| Crystal | Space group | System | Theory | Calculated minimum direct band gap [eV] | experimental value |
|---|---|---|---|---|---|
| Al1 As4 B1 Ga2 | Cm, #8 | - | B3LYP | 1.913 | - |
| orthorhombic strontium fluoride | - | [001], [010] shear strain component = +2.4% | DFT-PBE | 6.963 | - |
| TaNb2AsO10 | Pm | - | HSE06@PBE | 2.361 | - |
| half-Heusler ScNiBi | - | (001)-plane biaxial strain: -2.4% | DFT-r2SCAN | 1.137 | - |
| Pt1 S4 Sn1 | - | freestanding sheet | LDA (VWN) | 1.643 | - |
| F2 I2 Li1 Y1 | R3m, #160 | - | PBE+rVV10L | 1.584 | - |
| orthorhombic barium fluoride | Pnma, #62 | - | optB88-vdW | 7.064 | BaF2 (Fm-3m): smallest direct gap = 11.0 eV (far-UV reflectance) |
| Ba2 Hf1 O6 Zr1 | P4/mmm, #123 | - | DFT-PBE | 3.397 | - |